Calculated properties

ordered Sn0.125Ge0.125Si0.75 (Pmm2, No. 25), at 1 GPa; ωB97X; theoretical E_g: 5.1 eV
Ti4W (R-3m, No. 166); r²SCAN+SOC; volume per atom: 17 Å³ per atom
half-Heusler ZrPtSn, +3% uniaxial strain along [001], other dimensions held; DSH; theoretical E_g: 1.0 eV
CoCu2Ag2 (P3m1, No. 156), at 16 GPa; r²SCAN+rVV10; magnetic moment per atom: 0.4 μB per atom
LiNbO2 (P63/mmc), +3% uniaxial strain along [11-20], other dimensions held; r²SCAN; average distance from each atom to its closest neighbor: 2.104 Å; shortest O–neighbor distance in the first coordination shell: 2.096 Å; maximum distance from O to its first-shell neighbors: 2.159 Å
InC3O6H3 (R3m, No. 160); LDA (remark: doubtful: it includes the strain energy of another functional's geometry); formation energy: -1.2 eV atom⁻¹
Mo2Si (I4/mcm, No. 140), +5.4% shear strain between [100] and [001]; PBEsol (remark: without LO-TO splitting); highest-frequency Γ mode without LO–TO splitting: 488 1/cm
Ga3BNAs3 (Cm, No. 8); MACE-MPA-0 (machine-learned potential); isotropic shear modulus μ (Hill approximation): 24.01 GPa; Young's modulus E in the Hill approximation: 63.30 GPa; VRH Poisson's ratio: 0.318; polycrystalline longitudinal sound velocity: 4.185 km/s; aggregate shear-wave velocity V_S: 2.162 km/s; elastic-constant Debye temperature T_D: 272.3 K
Ag2Ge4Sb5As (Cm, No. 8); SevenNet-0 (machine-learned potential); volume per atom: 30 Å³ per atom
LaAuGa2 (R-3m, No. 166); PBEsol; elastic stiffness constant C13: 54.79 GPa; elastic stiffness constant C33: 94.10 GPa; elastic stiffness constant C44: 49.90 GPa; VRH Poisson's ratio: 0.299; polycrystalline longitudinal sound velocity: 3.830 km/s; aggregate shear-wave velocity V_S: 2.052 km/s
Rh3Al (I4/mmm); r²SCAN; formation energy: -0.5 eV atom⁻¹
LiCdAlTe3 (Cm, No. 8); SCAN (remark: doubtful); orientationally averaged effective hole mass (harmonic average): 0.430 m₀
Cl (elemental chlorine) (P21/c, No. 14); HSE06+D3(BJ) (remark: doubtful: it relaxed to a cell whose proportions differ from the given one's by over 8%); volume per atom: 29 Å³ per atom [measured: Cl (Cmce): volume 28.35 Å³/atom (100 K, diffraction)]
LaIrSiC (P4/nmm, No. 129); HSEsol; electronic density of states near the Fermi level (within about 0.2 eV): 0.113 states/eV per atom
LiLuC2O6 (R-3); HSE06+BSE (remark: doubtful); binding energy of the lowest Q = 0 exciton: 2.581 eV; E_X (lowest bright state): 5.351 eV; n(589 nm) with excitonic effects: 1.819
ScRhFeCd (I-4m2, No. 119); optB86b-vdW; electronic density of states near the Fermi level (within about 0.4 eV): 1.165 states/eV per atom; spin polarisation in the vicinity of the Fermi level: -68.80 %; largest local spin magnetic moment μ_spin: 1.944 μ_B
K2I3Cl (P-1); PET-OMAD-S (machine-learned potential); isotropic shear modulus μ (Hill approximation): 3.72 GPa; Young's modulus E in the Hill approximation: 9.75 GPa; highest zone-center phonon frequency of the computed cell: 212.3 1/cm; VRH Poisson's ratio: 0.311; polycrystalline longitudinal sound velocity: 2.075 km/s; aggregate shear-wave velocity V_S: 1.087 km/s
CrCo3 (Pm-3m); PET-OMat-S (machine-learned potential); volume per atom: 11 Å³ per atom
NaSrAlH6 (F-43m, No. 216); HSE06; volume per atom: 11 Å³ per atom
Na2ScInCl6 (R3, No. 146); PBEsol; volume per atom: 27 Å³ per atom
InBN2 (P-4m2, No. 115); PBEsol (remark: without LO-TO splitting); highest-frequency Γ mode without LO–TO splitting: 881 1/cm
Ir3InAl2 (P4/mmm, No. 123); PBEsol; electronic density of states near the Fermi level (within about 0.2 eV): 0.288 states/eV per atom; isotropic shear modulus μ (Hill approximation): 101.0 GPa; Young's modulus E in the Hill approximation: 263.4 GPa; elastic stiffness constant C11: 391.1 GPa; elastic stiffness constant C12: 122.5 GPa; elastic stiffness constant C13: 171.4 GPa
Cu2Al3 (P-3m1, No. 164), +1% uniaxial strain along [11-20]; PBEsol; electronic density of states near the Fermi level (within about 0.2 eV): 0.252 states/eV per atom; E_strained − E_unstrained: 0.625 meV/atom; tension-positive uniaxial stress: 1.337 GPa
Pb2Zn3S2Se3 (R3m); PBEsol (remark: without LO-TO splitting); highest-frequency Γ mode without LO–TO splitting: 307 1/cm
GaB3As3P (P3m1, No. 156); SCAN; theoretical E_g: 0.0 eV
VMnGa (I4mm, No. 107), +1.5% uniaxial strain along [001]; LDA; electronic density of states near the Fermi level (within about 0.2 eV): 1.028 states/eV per atom; avg. Fermi velocity v_F: 2.121 10⁵ m/s; E_strained − E_unstrained: 1.534 meV/atom; tension-positive uniaxial stress: 2.968 GPa
TiIrMgAl (F-43m, No. 216); HSE06; theoretical E_g: 1.6 eV
Ta2NbWRu2 (Cmmm); optB88-vdW (remark: doubtful: it includes the strain energy of another functional's geometry); formation energy: -0.3 eV atom⁻¹
Y3Au2Ga (P4/mmm); HSE06; elastic stiffness constant C33: 125.8 GPa; elastic stiffness constant C44: 45.85 GPa; VRH Poisson's ratio: 0.288; polycrystalline longitudinal sound velocity: 3.886 km/s; aggregate shear-wave velocity V_S: 2.119 km/s; elastic-constant Debye temperature T_D: 246.9 K
AuCd2Ga (R3m, No. 160); AM05; electronic density of states near the Fermi level (within about 0.2 eV): 0.339 states/eV per atom; avg. Fermi velocity v_F: 10.58 10⁵ m/s
Cu2ZnSnS4 (copper zinc tin sulfide) (I-4, No. 82), +2.4% biaxial strain in the (001) plane; PET-OMAD-S (machine-learned potential); lowest q = 0 optical phonon frequency ν_opt (minus sign if imaginary): 73.66 1/cm
HfTiRuPtSb2 (Cc, No. 9); DSH+SOC; theoretical lowest direct bandgap: 1.477 eV